Task: estimate the r²SCAN+D3(BJ) result for TaSTe (space group R3m, rhombohedral).
Answer: lattice constant a 3.496 Å, lattice constant c 19.70 Å, density 8.137 g/cm³, mean distance to the nearest neighbour 2.576 Å and mean spacing of the layers 6.567 Å

Task: estimate the DFT-PBE result for ordered Hf0.25Ti0.75O2 (space group Immm, orthorhombic).
Answer: lattice constant a 6.075 Å, lattice constant b 6.625 Å and lattice constant c 6.678 Å

Task: estimate the DFT-PBEsol result for an O-on-N substitution (site 2 of 5) in Zr8C3N5 (space group Cm, monoclinic) (with 10% oxygen).
Answer: lattice constant a 10.80 Å, lattice constant b 3.252 Å, lattice constant c 11.26 Å, mean distance from the doped site to its 6 nearest neighbours 2.364 Å and change in volume per atom 0.091 %

Q: What does r²SCAN+D3(BJ) give for an Al-on-Ti substitution in TiZrSe3Te (space group Pm, monoclinic) (1 out of 4)?
A: The lattice constant a is 6.337 Å, the lattice constant b is 3.684 Å, the lattice constant c is 6.476 Å, the mean distance from the doped site to its 6 nearest neighbours is 2.616 Å and the change in volume per atom is 0.419 %.

Q: What does DFT-r2SCAN give for a sheet of Ga2SeS?
A: The lattice constant a is 3.688 Å, the lattice constant b is 6.382 Å, the mean distance to the nearest neighbour is 2.371 Å, the height between the outermost atoms is 4.820 Å and the mean distance from Se to its 3 nearest neighbours is 2.453 Å.

Q: What does DFT (LDA) give for a Ga-on-Si substitution (site 6 of 8) in TiZrHf2Si8 (space group Pm, monoclinic) (1 out of 16)?
A: The lattice constant a is 7.226 Å, the lattice constant b is 3.613 Å, the lattice constant c is 7.288 Å, the mean distance from the doped site to its 8 nearest neighbours is 2.679 Å and the change in volume per atom is 0.463 %.

Task: estimate the DFT-PBE result for AgK2As (space group Cmcm, orthorhombic).
Answer: lattice constant a 10.13 Å, lattice constant b 7.957 Å and lattice constant c 6.130 Å

Task: estimate the DFT-PBE result for LiCs2Cl3 (space group Cmcm, orthorhombic).
Answer: lattice constant a 4.289 Å, lattice constant b 23.41 Å, lattice constant c 7.878 Å, density 3.183 g/cm³, mean distance to the nearest neighbour 2.786 Å and shortest distance between two atoms 2.397 Å

Task: estimate the DFT-PBEsol result for a (001) film of W2V (~13 Å thick ({110} of the parent cubic lattice)).
Answer: lattice constant a 3.098 Å, lattice constant b 4.428 Å, mean distance to the nearest neighbour 2.591 Å and height between the outermost atoms 10.61 Å

Q: What does DFT-PBE give for NbTaAsP (space group Imm2, orthorhombic)?
A: The lattice constant a is 3.391 Å, the lattice constant b is 3.415 Å, the lattice constant c is 11.61 Å, the density is 9.381 g/cm³, the mean distance to the nearest neighbour is 2.564 Å and the shortest distance between two atoms is 2.535 Å.

Task: estimate the rev-vdW-DF2 result for an I-on-Se substitution in ordered WS1.5Se0.5 (space group P3m1, trigonal) (1 out of 4).
Answer: lattice constant a 3.207 Å, lattice constant c 12.73 Å, mean distance from the doped site to its 3 nearest neighbours 2.804 Å and change in volume per atom 1.578 %

Q: What does DFT-r2SCAN give for AuSn2In2 (space group C222)?
A: The lattice constant a is 6.583 Å, the lattice constant b is 11.84 Å and the lattice constant c is 6.428 Å.

Task: estimate the DFT-r2SCAN result for GeSi5N8 (space group Pm).
Answer: lattice constant a 7.660 Å, lattice constant b 2.934 Å, lattice constant c 7.685 Å and β of the conventional cell 119.8 °

Q: What does DFT-PBE give for a Si-on-P substitution in AlInPSb (space group R3m, rhombohedral) (1 out of 7)?
A: The lattice constant a is 4.309 Å, the lattice constant c is 21.14 Å, the mean distance from the doped site to its 4 nearest neighbours is 2.551 Å and the change in volume per atom is 0.517 %.

Q: What does PBE+D3(BJ) give for Mo3WS3Se5 (space group P3m1, trigonal)?
A: The lattice constant a is 3.229 Å and the lattice constant c is 25.00 Å.

Q: What does DFT-PBEsol give for TaScO4 (space group Pc, monoclinic)?
A: The lattice constant a is 5.003 Å, the lattice constant b is 5.069 Å and the lattice constant c is 5.133 Å.

Q: What does DFT-r2SCAN give for YB6 (space group Pm-3m, cubic)?
A: The lattice constant a is 4.089 Å.
Experiment gives it a = 4.103 Å (CaB6 type, polycrystal, prepared from elements).

Q: What does DFT-PBEsol give for rocksalt ZrN (space group Fm-3m, cubic)?
A: The lattice constant a is 4.544 Å, the density is 7.449 g/cm³, the mean distance to the nearest neighbour is 2.272 Å and the shortest distance between two atoms is 2.272 Å.
Experiment gives ZrN (Fm-3m) a = 4.567 Å (NaCl type) and a density of 7.349 g/cm³ (NaCl type, X-ray density).

Q: What does DFT-r2SCAN give for normal spinel In2MgO4?
A: The lattice constant a is 8.952 Å.
Measurements on it find a = 8.81 Å (spinel, inverse spinel).

Task: estimate the rVV10 result for ordered Sn0.5Ge0.5Se (space group Pmc21, orthorhombic).
Answer: lattice constant a 4.081 Å, lattice constant b 4.577 Å, lattice constant c 11.54 Å, density 5.383 g/cm³, mean distance to the nearest neighbour 2.663 Å and mean distance from Sn to its 3 nearest neighbours 2.836 Å

Q: What does DFT-PBEsol give for VW4Ge3Si7 (space group Cm)?
A: The lattice constant a is 19.86 Å, the lattice constant b is 4.552 Å and the lattice constant c is 4.564 Å.

Q: What does DFT-PBEsol give for TaN (space group P-6m2, hexagonal) (at a (0001) biaxial strain of -2.4%)?
A: The lattice constant a is 2.854 Å and the lattice constant c is 2.899 Å.
In the lab, unstrained TaN (P-6m2) shows a = 2.938, c = 2.883 Å (diffraction).

Q: What does DFT-r2SCAN give for H substituting for F in LiF (space group Fm-3m) (1 in 27)?
A: The lattice constant a is 3.992 Å, the mean distance from the doped site to its 6 nearest neighbours is 2.003 Å and the change in volume per atom is 0.107 %.

Q: What does DFT-PBEsol give for Fe2Ta (space group Fd-3m, cubic)?
A: The lattice constant a is 6.702 Å.